Calculated properties

B2 NiAl | DFT (r2SCAN) | V/N: 11.7 Å^3/atom [measured: volume = 11.96 Å³/atom (diffraction)]
ordered InP0.5Sb0.5 in No. 156 | DFT-PBEsol | V/N: 29.8 Å^3/atom
Pt | BLYP | V/N: 16.7 Å^3/atom [measured: volume = 15.09 Å³/atom (diffraction)]
galena (PbS) in No. 225 | DFT (LDA) | V/N: 25.1 Å^3/atom [measured: volume = 26.15 Å³/atom (diffraction)]
rock-salt TaC in No. 225, under biaxial strain of +0.8% in the (001) plane | DFT-PBE | V/N: 11.4 Å^3/atom [measured: unstrained TaC (Fm-3m): volume = 11.04 Å³/atom (diffraction)]
parascandolaite (KMgF3), at 9 GPa | DFT-PBEsol | V/N: 11.5 Å^3/atom [measured: KMgF3 (Pm-3m) at ambient pressure: volume = 12.70 Å³/atom (diffraction)]
Ti2Ag in I4/mmm | PET-OMat-S (machine-learned potential) | V/N: 17.3 Å^3/atom
Mo1 N1 Ti1 in No. 119 | DFT-PBEsol | V/N: 11.7 Å^3/atom
Al1 Ga2 N4 Sc1 in No. 111 | PET-OMat-S (machine-learned potential) | V/N: 12.2 Å^3/atom
PdIn in Pm-3m | DFT (LDA) | V/N: 16.6 Å^3/atom
half-Heusler TiCoSb | DFT-PBEsol | V/N: 16.4 Å^3/atom
full-Heusler TiNi2Sn | DFT (LDA) | V/N: 13.3 Å^3/atom [measured: volume = 14.11 Å³/atom (diffraction)]
γ-TiAl in P4/mmm, +1% uniaxial strain along [110] | RPBE | V/N: 16.6 Å^3/atom
KZnP in P63/mmc | DFT-PBEsol | V/N: 23.6 Å^3/atom [measured: volume = 24.48 Å³/atom (diffraction)]
half-Heusler LiAlSi, under biaxial strain of +2% in the (110) plane | DFT-PBEsol | V/N: 17.8 Å^3/atom [measured: unstrained LiAlSi (F-43m): volume = 17.38 Å³/atom (diffraction)]
ordered GaAs0.75Sb0.25 in No. 121 | GFN1-xTB (tight binding) | V/N: 25.3 Å^3/atom